compound  symmetry  system  method  remark  result  measured
tetragonal AlHf4N4  #87  -  HSE06  -  calculated electronic band gap 0.00 eV  -
rhombohedral AuSnAs  #160  -  PBEsol  without LO-TO splitting  highest-frequency Γ mode without LO–TO splitting 271 1/cm  -
rhombohedral Zn3S2Se  #160  (0001) in-plane biaxial strain of +3%  LDA  -  average volume per atom 20.8 A^3/atom  -
cubic PtPd6Cu  #225  -  EAM (force field)  without LO-TO splitting  highest-frequency Γ mode without LO–TO splitting 234 1/cm  -
cubic BaSrPdAg  #216  -  PET-OMat-S (machine-learned potential)  without LO-TO splitting  highest-frequency Γ mode without LO–TO splitting 109 1/cm  -
rhombohedral CsAgF2  #166  using the RbAgF2 cell parameters  PBEsol  -  lowest q = 0 optical phonon frequency ν_opt (minus sign if imaginary) 70.50 1/cm; orientationally averaged electronic relative permittivity εr,∞ 2.651; isotropically averaged refractive index n(λ → ∞) 1.628; birefringence Δn (ne − no) -0.017  -
Cd2HgZnTeSe2S  Pm  -  PBEsol  -  calculated electronic band gap 0.00 eV  -
tetragonal KRbCa2AsSb  #99  -  PET-OMAD-S (machine-learned potential)  -  average volume per atom 36.1 A^3/atom  -
tetragonal Ca4BiSe2I  #139  using the Ca4BiTe2I cell parameters  HSE06  -  calculated electronic band gap 2.08 eV  -
tetragonal PbSn4SeTe4  #107  -  HISS  -  average volume per atom 32.0 A^3/atom  -
Pt4AlGa3Ge4  P-43m  +1% uniaxial strain along [001]  HSE06  -  average volume per atom 17.6 A^3/atom  -
tetragonal K3VO4 (potassium orthovanadate)  #121  (001) in-plane biaxial strain of -2%  LC-ωPBE  -  calculated electronic band gap 10.64 eV  -
tetragonal Sc2HfInC  #123  +1.5% uniaxial strain parallel to [110]  HSE06  -  calculated electronic band gap 0.00 eV  -
monoclinic Mo3Ru  #10  using the Mo3Ag cell parameters  PBEsol  -  density of electronic states g(E) within roughly 0.2 eV on either side of the Fermi level 1.184 states/eV per atom; Fermi-surface average of vF 3.720 10⁵ m/s  -
wurtzite ZnS  P63mc  +2% biaxial strain in the (10-10) plane  PBEsol  -  average volume per atom 19.7 A^3/atom  unstrained ZnS (P63mc): volume 19.81 Å³/atom (diffraction)
V3MoSi2  Fmm2  -  MACE-MPA-0 (machine-learned potential)  -  B0 189 GPa  -
TaCo2Al  Fm-3m  -1.5% uniaxial strain along [110]  SevenNet-0 (machine-learned potential)  without LO-TO splitting  highest-frequency Γ mode without LO–TO splitting 238 1/cm  -
rhombohedral CaMnF6  #166  -  r2SCAN+rVV10  -  ΔHf -3.30 eV/atom  -
Fr2Tl2I3Br  Pm  +1% uniaxial strain along [001]  HSE06  without LO-TO splitting  highest-frequency Γ mode without LO–TO splitting 69 1/cm  -
rhombohedral Al2NP  #160  -  HSE06  without LO-TO splitting  highest-frequency Γ mode without LO–TO splitting 748 1/cm  -
tetragonal MgAg2ZrSe4  #121  -  MACE-MPA-0 (machine-learned potential)  without LO-TO splitting  highest-frequency Γ mode without LO–TO splitting 234 1/cm  -
cubic AgIn2AlF6  #225  -  PET-MAD-S 1.6 (machine-learned potential)  -  average volume per atom 15.2 A^3/atom  -
monoclinic AgMgBi  #12  -  r2SCAN+SOC  -  average volume per atom 24.9 A^3/atom  -
monoclinic AuGeAs2  #12  P = 10 GPa  HISS+SOC  -  average volume per atom 18.0 A^3/atom  -